DFT results

HfSnO4 (P-4m2, No. 115) | hybrid DFT (HSE06) | volume: 11 Å³ per atom
Cs3Mn4Sb2Cl17 (P-3m1, No. 164) | r2SCAN+U+rVV10 | volume: 28 Å³ per atom
ThI2Br2 (I41md, No. 109) | r2SCAN+rVV10 | volume: 36 Å³ per atom
CuAc2O4 (I4/mmm, No. 139) | DFT (r2SCAN) | volume: 16 Å³ per atom
CsAuHg (I-42m, No. 121) | DFT (r2SCAN) | volume: 35 Å³ per atom
layered perovskite K2NiF4 | r2SCAN+U | volume: 15 Å³ per atom; vs lab value: volume 15.06 Å³/atom (diffraction)
TeSO5 (P21, No. 4) | r2SCAN+rVV10 | volume: 14 Å³ per atom
LaNiB4 (Cmmm, No. 65) | DFT (r2SCAN) | volume: 11 Å³ per atom